DFT results

monoclinic Sb3O6TeCl [Cm] / HSE06 / calculated E_gap 3.82 eV
orthorhombic SnAsPS [Pmn2_1] / r2SCAN+rVV10 / decomposition energy ΔE_d (compound minus competing phases) 51 meV per atom
tetragonal lead metatantalate (PbTa2O6) [P4/mmm] / HSE06 / calculated E_gap 2.90 eV
monoclinic potassium azide (KN3) [P2/m] / r2SCAN / atomic volume 17.0 Å^3/atom; vs measured: KN3 (I4/mcm): volume 16.62 Å³/atom (diffraction)
cubic TaMnFe2 [Fm-3m] / r2SCAN / calculated density 11.06 g/cm^3 / cohesive energy of the solid 5.09 eV/atom / N(E_F) 0.697 per eV per atom
cubic Ra2UZrO6 [Fm-3m] / r2SCAN+U / magnetization M 0.00 μB/atom
rhombohedral Li5Ni6Cu9 [R-3m] / r2SCAN / atomic volume 11.2 Å^3/atom
tetragonal LaScIr [P4/nmm] / PBE / enthalpy of formation -0.69 eV/atom
tetragonal lutetium tellurate (Lu2TeO6) [P4_2/mnm] / PBE / atomic volume 13.4 Å^3/atom
cubic Ca2Os2O7 [Fd-3m] / r2SCAN / calculated density 7.07 g/cm^3 / decomposition energy ΔE_d (compound minus competing phases) 8 meV per atom / cohesive energy of the solid 5.67 eV/atom
rhombohedral Ni3Se2Cl2O8 [R-3m] / the learned potential PET-OMATPES, at its own relaxed structure and not DFT's / volume after relaxation with a machine learning potential 15.90 Å^3/atom / formation energy ΔE_f with structures relaxed and evaluated by a machine-learned interatomic potential -0.745 eV/atom / formation energy with respect to competing phases, with relaxations and energies from the same ML interatomic potential 145 meV per atom
trigonal cesium hexafluorobismuthate (CsBiF6) [P3m1] / PBE0 / atomic volume 24.7 Å^3/atom; vs measured: CsBiF6 (R-3): volume 18.78 Å³/atom (diffraction)